Simulation summary

Compound & Symmetry & System & Functional & Remark & Result & measured \\
\hline
La2ScIn9 & P-3m1 & +2% biaxial strain in the (0001) plane & PBEsol & - & ε_zz (z normal to the (0001) plane) -1.459 % & - \\
SrPbAsBr & No. 25 & - & GLLB-SC & - & directionally averaged hole effective mass (harmonic mean) 0.953 m0 & - \\
vanadium niobium nitride (VNb₅N₆) & No. 187 & (112̄0) biaxial strain, ε_∥ = +2%, ε_⊥ = 0 & PBE & - & D(E) averaged from about 0.4 eV below to about 0.4 eV above E_F 0.289 states/eV per atom; energy relative to the unstrained structure 18.30 meV atom⁻¹; avg. in-plane stress (+ = tension) 13.72 GPa & - \\
ScTaPd6 & P4/mmm & -1.5% uniaxial strain along [110] & PBEsol & - & atomic volume 15.0 A^3/atom & - \\
2H-SiC & - & under biaxial strain of +1% in the (0001) plane & HSE06 & - & theoretical band gap E_g 3.43 eV & unstrained SiC (2H, P63mc): band gap 3.3 eV \\
palladium nickel germanide (PdNi₃Ge₄) & No. 6 & under biaxial strain of -1.6% in the (010) plane & PBEsol & - & theoretical band gap E_g 0.00 eV & - \\
In2ClBr & R-3m & - & HSE06@PBE & - & theoretical band gap E_g 1.48 eV & - \\
La3Rh2 & R-3 & - & LAK & - & D(E) averaged from about 0.4 eV below to about 0.4 eV above E_F 0.766 states/eV per atom & - \\
Ni₅AuZn₆ intermetallic & No. 47 & -0.5% axial strain in the [100] direction & PET-OMat-S (machine-learned potential) & - & energy relative to the unstrained structure 0.059 meV atom⁻¹; σ_uniaxial (tensile > 0) -0.297 GPa & - \\
TiC & P63mc & - & PBE & doubtful & D(E) averaged from about 0.2 eV below to about 0.2 eV above E_F 0.126 states/eV per atom & - \\
1T-LiTiS₂ & - & - & vdW-DF-cx & - & atomic volume 15.7 A^3/atom & volume 16.03 Å³/atom (diffraction) \\
SrAgSF & No. 129 & -1.2% axial strain in the [001] direction & PET-OMAD-S (machine-learned potential) & - & energy relative to the unstrained structure 0.378 meV atom⁻¹; σ_uniaxial (tensile > 0) -0.568 GPa & - \\
titanium niobium tantalum oxide (TiNb₂TaO₈) & No. 6 & under biaxial strain of +1.6% in the (010) plane & SCAN & - & D(E) averaged from about 0.4 eV below to about 0.4 eV above E_F 0.449 states/eV per atom & - \\
indium aluminum gallium oxide (InAl₂GaO₆) & No. 8 & - & SevenNet-0 (machine-learned potential) & - & formation enthalpy -2.36 eV atom⁻¹ & - \\
tantalum vanadium sulfide (TaVS₅) & No. 6 & - & PBEsol & - & mass per unit volume 4.652 g cm⁻³; avg. NN distance r_NN 2.282 angstrom; lattice parameter a 4.591 angstrom; lattice constant b 4.154 angstrom; length of lattice vector c 7.343 angstrom; β (conventional cell) 91.52 deg & - \\
AgCuSn intermetallic & No. 139 & -1% axial strain in the [110] direction & PET-MAD-S 1.6 (machine-learned potential) & - & atomic volume 18.4 A^3/atom & - \\
ordered W₀.₅Mo₀.₅Al₅ & No. 149 & pressure: 16 GPa & PET-OMat-S (machine-learned potential) & - & atomic volume 13.9 A^3/atom & - \\
ordered HgSe₀.₅Te₀.₅ & No. 166 & - & PBE & doubtful: it includes the strain energy of another functional's geometry & formation enthalpy -0.02 eV atom⁻¹ & - \\
hafnium niobium molybdenum carbide (Hf₂Nb₂Mo₂C₅) & No. 8 & (001) biaxial strain, ε_∥ = +1.6%, ε_⊥ = 0 & PET-MAD-S 1.6 (machine-learned potential) & - & energy relative to the unstrained structure 9.415 meV atom⁻¹; avg. in-plane stress (+ = tension) 7.446 GPa & - \\
wurtzite GaN & P63mc & -2% biaxial strain in the (0001) plane & GW (G₀W₀@PBEsol) & - & theoretical lowest direct bandgap 3.267 eV & unstrained GaN (2H, P63mc): band gap 3.4 eV \\
ordered W₀.₁₂₅Mo₀.₈₇₅N & No. 156 & - & LDA & - & D(E) averaged from about 0.4 eV below to about 0.4 eV above E_F 0.384 states/eV per atom & - \\
ordered Hf₀.₅Ti₀.₅Ge & No. 38 & under biaxial strain of +1% in the (001) plane & PBEsol & - & D(E) averaged from about 0.2 eV below to about 0.2 eV above E_F 0.476 states/eV per atom; energy relative to the unstrained structure 2.496 meV atom⁻¹; avg. in-plane stress (+ = tension) 2.360 GPa & - \\
SrBaHf2O6 & P4/mmm & +1.6% biaxial strain in the (110) plane, other dimensions held & PBE & - & energy relative to the unstrained structure 8.088 meV atom⁻¹; avg. in-plane stress (+ = tension) 5.680 GPa & - \\
NaGdGa₆ intermetallic & No. 123 & - & r2SCAN+D3(BJ) & - & net magnetic moment μ 0.89 μ_B/atom & - \\
ZrPt intermetallic & No. 221 & - & WC & - & D(E) averaged from about 0.2 eV below to about 0.2 eV above E_F 0.986 states/eV per atom; Fermi-surface average of v_F 5.708 10⁵ m/s & - \\
ordered Ge₁.₅Si₁.₅N₄ & No. 5 & under biaxial strain of +1.2% in the (010) plane & PBE & - & lattice parameter a 9.548 angstrom; lattice constant b 6.603 angstrom; length of lattice vector c 6.700 angstrom; mass per unit volume 4.562 g cm⁻³; avg. NN distance r_NN 1.779 angstrom; shortest Ge–neighbor distance in the first coordination shell 1.852 angstrom & - \\
orthorhombic BaTiO₃ & - & under biaxial strain of -2% in the (001) plane & PBE & - & lattice parameter a 3.893 angstrom; lattice constant b 5.658 angstrom; length of lattice vector c 5.884 angstrom; mass per unit volume 5.976 g cm⁻³; avg. NN distance r_NN 2.056 angstrom; shortest Ba–neighbor distance in the first coordination shell 2.767 angstrom & BaTiO3 (Amm2): a = 3.981, b = 5.671, c = 5.69 Å (diffraction, on the paper's own axes); unstrained BaTiO3 (P4mm): density 6.02 g/cm³ (300 K) \\
cubic SrNbO₃ & - & -1.5% axial strain in the [110] direction & r2SCAN & - & D(E) averaged from about 0.2 eV below to about 0.2 eV above E_F 0.246 states/eV per atom & - \\
hafnium tin selenide (HfSn₃Se₈) & No. 121 & - & r2SCAN & - & mass per unit volume 6.263 g cm⁻³; avg. NN distance r_NN 2.624 angstrom; lattice parameter a 6.402 angstrom; length of lattice vector c 15.09 angstrom; ⟨d_NN⟩ (Se site, 2-fold coordination) 2.637 angstrom & - \\
Sr₂CuO₂I₂ & - & 2D form, under an in-plane biaxial strain of +0.5% & PBE & doubtful & D(E) averaged from about 0.2 eV below to about 0.2 eV above E_F 0.146 states/eV per atom; average in-plane stress (tensile positive) 0.694 N/m & - \\
MgCd₂PAs & No. 156 & - & WC & doubtful: the gap is so narrow that the bands may be crossed or inverted & theoretical lowest direct bandgap 0.167 eV & - \\
ordered CoSe₀.₅S₀.₅ & No. 187 & - & PBEsol & - & theoretical band gap E_g 0.00 eV & - \\